K(HF)(H2PO4) (P21/c): theory against experiment

Volume: calculated: r2SCAN 11.77 Å³/atom | lab: 11.80 Å³/atom (150 K, diffraction); 11.53 Å³/atom (292 K, diffraction); 11.34 Å³/atom (150 K, diffraction)